First-principles data

Q: What does PBEsol give for K<sub>2</sub>BaS<sub>2</sub> (P-3m1)?
A: The lattice parameter along the a axis is 4.806 Å, the lattice parameter c is 7.919 Å, the ρ is 2.932 g/cm³, the mean nearest-neighbour (NN) spacing is 3.075 Å, the minimum first-shell coordination distance d<sub>min</sub> of S is 3.031 Å and the maximum first-shell bond length around sulfur is 3.313 Å.

Task: estimate the MACE-MPA-0+D3(BJ) (machine-learned potential) result for Zn<sub>3</sub>Mg<sub>4</sub>O<sub>7</sub> (Imm2).
Answer: lowest optical phonon frequency at Γ (imaginary shown as negative) 104.2 cm⁻¹

Q: What does r²SCAN+rVV10 give for In4O3 (P21/m) (remark: doubtful: it includes the strain energy of another functional's geometry)?
A: The enthalpy of formation is -1.2 eV atom⁻¹.

Task: estimate the MACE-MPA-0 (machine-learned potential) result for CaCl2-type CaBr<sub>2</sub> ((100)-plane biaxial strain: +2.4%) (remark: doubtful).
Answer: E<sub>strained</sub> − E<sub>unstrained</sub> 3.497 meV/atom and avg. in-plane stress (+ = tension) 0.665 GPa

Q: What does PBE give for Ta2GeTe (Imm2)?
A: The density of states within about 0.2 eV of the Fermi energy is 0.248 states/eV per atom and the mean Fermi speed is 3.777 10⁵ m/s.

Task: estimate the LAK result for Ti4CrC5 (R-3m) (-1.5% biaxial strain in the (0001) plane).
Answer: magnetic moment per atom 0.2 μB per atom

Task: estimate the PBE+D3(BJ) result for HfReS2Se2 (P-6m2) (+2.4% biaxial strain in the (0001) plane, other dimensions held).
Answer: density of states within about 0.2 eV of the Fermi energy 0.400 states/eV per atom

Q: What does EAM (force field) give for Cu<sub>2</sub>NiAg (P4mm)?
A: The average volume per atom is 13 Å^3/atom.

Task: estimate the r²SCAN result for cristobalite-type BAsO<sub>4</sub> (I-4) ((110)-plane biaxial strain: +2%).
Answer: calculated band gap 5.0 eV

Task: estimate the SCAN result for a nanosheet of ZnCl<sub>2</sub> (remark: doubtful; without LO-TO splitting).
Answer: top zone-centre optical mode 254 cm⁻¹

Task: estimate the MACE-MPA-0+D3(BJ) (machine-learned potential) result for Al<sub>2</sub>PAs (P3m1) (+1.5% (0001) biaxial strain, out-of-plane dimension fixed).
Answer: E<sub>strained</sub> − E<sub>unstrained</sub> 6.569 meV/atom and avg. in-plane stress (+ = tension) 3.187 GPa

Task: estimate the PBEsol result for LaYO3 (P3m1) (+2% uniaxial strain along [0001]).
Answer: average volume per atom 15 Å^3/atom

Task: estimate the LDA result for Al3CuS3Te2 (P-62m) (on the lattice of Sc3CuS3Te2).
Answer: density of states within about 0.2 eV of the Fermi energy 0.230 states/eV per atom

Q: What does revPBE+D3 give for a nanosheet of SnSb<sub>2</sub>Te<sub>4</sub> (under an in-plane biaxial strain of +0.75%)?
A: The directionally averaged hole effective mass (harmonic mean) is 0.515 mₑ.

Task: estimate the PBEsol result for In2AsSb (P3m1).
Answer: average volume per atom 31 Å^3/atom

Task: estimate the r²SCAN result for NiPdGe<sub>2</sub> (Pmn2<sub>1</sub>) ((001)-plane biaxial strain: +2.25%).
Answer: maximum first-shell bond length around palladium 2.972 Å and lattice strain perpendicular to the (001) planes -2.522 %

Measurements on WO3 (P21/c) find a bulk modulus of 27 GPa.
Task: estimate the PBE result for hexagonal WO<sub>3</sub> (P6/mmm).
Answer: bulk modulus B<sub>0</sub> 178 GPa

Measurements on BiFeO3 (R3c) at ambient pressure find a volume of 12.36 Å³/atom (296 K, diffraction).
Task: estimate the PBE result for rhombohedral BiFeO3 (R3c) (at 2.5 GPa).
Answer: average volume per atom 12 Å^3/atom

Q: What does LDA give for AlB2 (P6/mmm)?
A: The lowest optical phonon frequency at Γ (imaginary shown as negative) is 305.4 cm⁻¹.

Task: estimate the PBE result for Si2CGe (P-4m2) (-3% uniaxial strain along [100]).
Answer: average volume per atom 15 Å^3/atom

In the lab, Si0.5Ge0.5 (diamond-type random alloy, Fd-3m) shows a highest zone-centre phonon of 490 cm⁻¹ (film, 300 K, Raman scattering).
Q: What does GFN1-xTB (tight binding) give for zinc-blende SiGe (+2.4% (110) biaxial strain, out-of-plane dimension fixed) (remark: without LO-TO splitting)?
A: The top zone-centre optical mode is 309 cm⁻¹.

Q: What does r²SCAN give for SnPbAs<sub>2</sub> (R3m) ((0001)-plane biaxial strain: +0.8%)?
A: The calculated smallest direct gap is 0.425 eV.

Task: estimate the LDA result for a nanosheet of Bi<sub>2</sub>Sb<sub>2</sub>Te<sub>3</sub>Se<sub>3</sub>.
Answer: EA 5.0 eV

Task: estimate the PBE+D3(BJ) result for B4NPAs2 (Pmm2).
Answer: lattice parameter along the a axis 3.126 Å, lattice parameter b 6.914 Å, lattice parameter c 5.461 Å, ρ 3.350 g/cm³ and mean nearest-neighbour (NN) spacing 1.727 Å